DFT results

At the PBE+D3(BJ) level, a 2D sheet of Zr₂TiS₃Se₃ (R3, rhombohedral) (1 monolayer) shows an electron affinity χ of 5.31 eV.
According to HSEsol, wurtzite BP (112̄0) (thickness t = 4.7 Å) has a calculated electronic band gap of 0.84 eV. In experiments on bulk BP (F-43m), the band gap is 2.0 eV (300 K).
According to PBE, Br substituting for S (site 1 of 2) in LiHS (Pmc21) (1 in 8) has a total magnetic moment per cell of 1 Bohr magnetons and a maximum site-projected spin moment of 0.324 Bohr magnetons.
According to rev-vdW-DF2, a sheet of Sn3S2 (P21/m) (1 layer) has an enthalpy of formation of -0.22 eV per atom.